formula, space group, method, volume per atom [Å³/atom], expt.
alpha-CuAlCl4, -, r²SCAN, 24.6, "CuAlCl4 (Pna21): volume 25.06 Å³/atom (293 K, diffraction)"
cubic Sr2FeTiO6, "Fm-3m, no. 225", r²SCAN+U, 11.7, -